Calculations on CuAu$_{2}$Zn$_{6}$ [#12] with r2SCAN yield a density of states at the Fermi level with spin-orbit coupling of 0.22 per eV per atom. With r2SCAN, we obtain for CaLa$_{2}$Cu [#99] a reflectivity at 450 nm of 59 %, a reflectivity at 550 nm of 67 %, a reflectivity at 633 nm of 68 % and a reflectivity at 650 nm of 68 %. Calculations on Li$_{2}$CdUCl$_{8}$ [#10] with r²SCAN+U yield a local magnetic moment on U of 1.88 μ_B. Measurements on CoPt (P4/mmm) find a volume of 13.34 Å³/atom (diffraction). With r2SCAN, we obtain for L11 CoPt [#166] an average volume per atom of 13 A^3/atom. With r2SCAN, we obtain for BaNiZn3 [Cmcm] a Ba-5d N(E$_{F}$) per eV per Ba atom of 0.79, a Ni-3d N(E$_{F}$) per eV per Ni atom of 0.41 and a Zn-3d N(E$_{F}$) per eV per Zn atom of 0.007. Calculations on Cu$_{2}$ZnSnSe$_{2}$S$_{2}$ [#42] with r2SCAN yield a hydrostatic pressure coefficient of the energy gap of 32.0 meV/GPa, a calculated band gap volume deformation potential of -2.24 eV, a calculated direct band gap deformation potential ∂E$_{g}$,dir/∂ln V of -2.24 eV and a bulk modulus B of 70.2 GPa. With r2SCAN, we obtain for Ca$_{2}$Rh$_{4}$Ge$_{3}$Sb [#115] a volume-normalized absorption cross section of a small nanosphere in water (400–700 nm) of 25 μm²/μm³ and a volume-normalized absorption cross section of a small nanosphere in water (700–1350 nm) of 5.4 μm²/μm³. Calculations on CaBiGaO$_{5}$ [#15] with r2SCAN yield a number of 6s electrons per bismuth atom in filled states of 1.0, a Bi 6s-band center vs. VBM (occupied states) of -8.49 eV, a number of 6p electrons per bismuth atom in filled states of 1.1, a Bi 6p-band center vs. VBM (occupied states) of -3.75 eV, a number of 4s electrons per gallium atom in filled states of 0.5 and a Ga 4s-band center vs. VBM (occupied states) of -5.42 eV. Calculations on Ba$_{4}$SbAsO [#63] with r²SCAN+rVV10 shifted to the HSE06 gap yield a n$_{a}$(589 nm) of 3.20, a refractive index along the b axis at 589 nm of 3.50 and an index of refraction along c at a wavelength of 589 nm of 3.20. With r²SCAN+rVV10, we obtain for Cs$_{3}$TlBr$_{4}$ [#13] an electron effective mass for density of states calculations of 0.80 m0, an effective density of states in the conduction band at room temperature of 1.8e+19 cm^-3, an E$_{CB2}$ − E$_{CB1}$ of 0.48 eV, a hole effective mass m$_{h}$* of 3.7 m0, a m$_{h}$* (DOS) of 4.6 m0 and a 300 K effective density of valence-band states N$_{V}$ of 2.5e+20 cm^-3. With r2SCAN, we obtain for Sc2Se [Pnma] an average volume per atom of 21 A^3/atom. Calculations on La3Ni2Si2N3 [I4/mmm] with r2SCAN yield a volume-normalized absorption cross section of a small nanosphere in water (400–700 nm) of 12 μm²/μm³ and a volume-normalized absorption cross section of a small nanosphere in water (700–1350 nm) of 14 μm²/μm³. With r²SCAN+rVV10, we obtain for BaBi$_{2}$ [#12] a plasma frequency ω$_{p}$ of 3.30 eV, an rms electron group velocity at E$_{F}$ of 5.76 ×10⁵ m/s, a ρ·λ of 29.3 ×10⁻¹⁶ Ω m², a lowest free-carrier plasma energy of 1.47 eV, a maximum plasma frequency of 4.01 eV and a resistivity scaling figure of merit ρλ for the best axis of 21.1 ×10⁻¹⁶ Ω m². Calculations on Sc$_{2}$ZnIn [#123] with r2SCAN yield a number of 3d electrons per scandium atom in filled states of 2.0, a scandium 3d band centre (filled states only, Fermi level at zero) of -1.58 eV, a number of 3d electrons per zinc atom in filled states of 9.9, a zinc 3d band centre (filled states only, Fermi level at zero) of -7.23 eV, a number of 5s electrons per indium atom in filled states of 1.2 and an indium 5s band centre (filled states only, Fermi level at zero) of -6.16 eV. Calculations on Zr$_{3}$Pt$_{2}$ [#127] with r2SCAN yield a plasma frequency ω$_{p}$ of 2.87 eV, an rms electron group velocity at E$_{F}$ of 2.52 ×10⁵ m/s, a ρ·λ of 16.5 ×10⁻¹⁶ Ω m², a lowest free-carrier plasma energy of 2.26 eV, a maximum plasma frequency of 3.81 eV and a resistivity scaling figure of merit ρλ for the best axis of 9.92 ×10⁻¹⁶ Ω m². Calculations on Hf$_{4}$InGaP$_{2}$ [#187] with r2SCAN yield an imaginary part of the interband dielectric function at 3 eV of 15 and an imaginary part of the interband dielectric function at 5 eV of 9.6. Calculations on Sr$_{4}$CuIn$_{3}$ [#25] with r2SCAN yield a worst-axis ρ$_{0λ}$ of 146 ×10⁻¹⁶ Ω m². Calculations on Cs$_{2}$NaVF$_{6}$ [#12] with HSE06 yield a calculated electronic band gap of 3.6 eV. Calculations on Ag$_{2}$GaAl$_{2}$ [#166] with r2SCAN yield a density of electronic states at ε$_{F}$ of 0.25 per eV per atom. Calculations on Fe$_{3}$Ir [#10] with r2SCAN yield a number of 3d electrons per iron atom in filled states of 6.7, an iron 3d band centre (filled states only, Fermi level at zero) of -2.85 eV, a number of 5d electrons per iridium atom in filled states of 8.1 and an iridium 5d band centre (filled states only, Fermi level at zero) of -3.54 eV. Calculations on Sr$_{2}$Bi$_{2}$O$_{5}$ [#14] with r2SCAN yield a r2SCAN-calculated gap in the absence of spin-orbit effects of 2.52 eV. Calculations on Nd3Ni13B2 [P6/mmm] with r2SCAN yield an elastic stiffness constant C$_{11}$ of 255 GPa, an elastic stiffness constant C$_{12}$ of 108 GPa, an elastic stiffness constant C$_{13}$ of 106 GPa, an elastic stiffness constant C$_{33}$ of 291 GPa and an elastic stiffness constant C$_{44}$ of 70.8 GPa. Calculations on BaMn2(PO4)2 [R-3] with r²SCAN+U yield a K/G of 1.73, a longitudinal wave speed c$_{L}$ of 5.38 km s⁻¹, a transverse elastic wave velocity v$_{t}$ of 3.07 km s⁻¹, a Debye velocity of 3.41 km s⁻¹, a Debye characteristic temperature of 436 K and a minimum lattice contribution to the thermal conductivity of 1.2 W/(m K). With r2SCAN, we obtain for Ti$_{9}$In$_{3}$C$_{2}$ [#164] a plasma frequency ω$_{p}$ of 1.73 eV, an rms electron group velocity at E$_{F}$ of 1.61 ×10⁵ m/s, a ρ·λ of 29.0 ×10⁻¹⁶ Ω m², a lowest free-carrier plasma energy of 1.66 eV, a maximum plasma frequency of 1.87 eV and a resistivity scaling figure of merit ρλ for the best axis of 25.4 ×10⁻¹⁶ Ω m².